First-principles data

TiVSiC3 [P3m1] was studied in HISS (remark: without LO-TO splitting), where its top zone-centre optical mode equals 835 cm^-1.

Within PBEsol, TlLi2PO4 [I-42m] (-0.5% strain applied along the [100] axis) (remark: without LO-TO splitting) is found to have a top zone-centre optical mode of 956 cm^-1.

Within PET-MAD-S 1.6+D3(BJ) (machine-learned potential), ordered In0.25Al0.25Ga0.5Te0.25Se0.75 [Cm] ((100) biaxial strain, ε = +1.6%) (remark: without LO-TO splitting) is found to have a top zone-centre optical mode of 372 cm^-1.

AgRuSr2N [P4/mmm] was studied in HSE03 (remark: without LO-TO splitting), where its top zone-centre optical mode equals 700 cm^-1.

Within r²SCAN, indium mononitride [F-43m] (remark: without LO-TO splitting) is found to have a top zone-centre optical mode of 459 cm^-1. Measurements on InN (F-43m) find a highest zone-centre phonon of 457 cm⁻¹ (film, Raman scattering).

1T-SiTe2 [P-3m1] (+2% uniaxial strain along [11-20]) was studied in BEEF-vdW (remark: without LO-TO splitting), where its top zone-centre optical mode equals 295 cm^-1.

Within PBEsol, ordered LaRuGe0.5Si0.5 [P4mm] (at 4 GPa) (remark: without LO-TO splitting) is found to have a top zone-centre optical mode of 362 cm^-1.

W2Ru2CN [I-4m2] was studied in SevenNet-l3i5 (machine-learned potential) (remark: without LO-TO splitting), where its top zone-centre optical mode equals 667 cm^-1.

Within HSEsol, vanadium diantimonide [I4/mcm] (remark: without LO-TO splitting) is found to have a top zone-centre optical mode of 274 cm^-1.

Sc2N [P63mc] was studied in PET-OMat-S (machine-learned potential) (remark: without LO-TO splitting), where its top zone-centre optical mode equals 456 cm^-1.

B19 RhMo was studied in HISS (remark: without LO-TO splitting), where its top zone-centre optical mode equals 231 cm^-1.

Fr2ZnH4 [I4/mmm] was studied in r²SCAN (remark: without LO-TO splitting), where its top zone-centre optical mode equals 1327 cm^-1.

Within PBEsol, chalcopyrite zinc tin diphosphide [I-42d] ((001) biaxial strain, ε = -1%) (remark: without LO-TO splitting) is found to have a top zone-centre optical mode of 355 cm^-1.

Within MACE-MPA-0 (machine-learned potential), ordered In0.6Al0.4P0.4Sb0.6 [R3m] (remark: without LO-TO splitting) is found to have a top zone-centre optical mode of 320 cm^-1.

Within PBEsol, TiVSi2C4 [P3m1] (remark: without LO-TO splitting) is found to have a top zone-centre optical mode of 837 cm^-1.

Ga3BiTe6 [R3m] was studied in r²SCAN+rVV10 (remark: without LO-TO splitting), where its top zone-centre optical mode equals 182 cm^-1.

Co2HfGe2 [I4/mmm] was studied in PBEsol (remark: without LO-TO splitting), where its top zone-centre optical mode equals 340 cm^-1.

Within PET-MAD-S 1.6 (machine-learned potential), Zn7S2Te5 [R3m] (remark: without LO-TO splitting) is found to have a top zone-centre optical mode of 313 cm^-1.

ordered In0.8Al0.2P0.8Sb0.2 [Imm2] (+1.5% strain applied along the [010] axis) was studied in PET-OMAD-S (machine-learned potential) (remark: without LO-TO splitting), where its top zone-centre optical mode equals 383 cm^-1.

Ta3C2 [R-3c] was studied in PBEsol (remark: without LO-TO splitting), where its top zone-centre optical mode equals 708 cm^-1.

B1 baria was studied in r²SCAN (remark: doubtful: two programs disagree under PBEsol; without LO-TO splitting), where its top zone-centre optical mode equals 105 cm^-1. As measured, it has a highest zone-centre phonon of 146 cm⁻¹ (infrared TO mode).

Within HSE06, Ga3Ir2 [P-3m1] (remark: without LO-TO splitting) is found to have a top zone-centre optical mode of 245 cm^-1.

Within MACE-MPA-0 (machine-learned potential), CuIrSr2N2 [Pmmm] (remark: without LO-TO splitting) is found to have a top zone-centre optical mode of 594 cm^-1.

Within PBEsol, In2AlCo4Ge [Pmmm] (+4.5% (001) biaxial strain, out-of-plane dimension fixed) (remark: without LO-TO splitting) is found to have a top zone-centre optical mode of 248 cm^-1.

Within PBEsol, Al3Ru6TaZr2 [Cmmm] (remark: without LO-TO splitting) is found to have a top zone-centre optical mode of 359 cm^-1.

FeLuBa2O6 [Fm-3m] was studied in HSE06 (remark: not the ground state; without LO-TO splitting), where its top zone-centre optical mode equals 712 cm^-1.

Ag7Co [I4/mmm] (at the lattice parameters of CoPd7) was studied in r²SCAN (remark: without LO-TO splitting), where its top zone-centre optical mode equals 239 cm^-1.

AgTiB [Cmcm] ((100) biaxial strain, ε = -1.2%) was studied in PBEsol (remark: without LO-TO splitting), where its top zone-centre optical mode equals 887 cm^-1.

Within PBEsol, Si5C [P3m1] ((0001) biaxial strain, ε = -0.8%) (remark: without LO-TO splitting) is found to have a top zone-centre optical mode of 716 cm^-1.

Within r²SCAN, nickel metasilicate [R3c] (remark: without LO-TO splitting) is found to have a top zone-centre optical mode of 824 cm^-1.

alpha-stannous sulfide [Pnma] (-2.25% strain applied along the [010] axis) was studied in PBEsol (remark: without LO-TO splitting), where its top zone-centre optical mode equals 274 cm^-1.

Within r²SCAN, AlGaS3 [Cc] (+1.5% strain applied along the [001] axis) (remark: without LO-TO splitting) is found to have a top zone-centre optical mode of 501 cm^-1.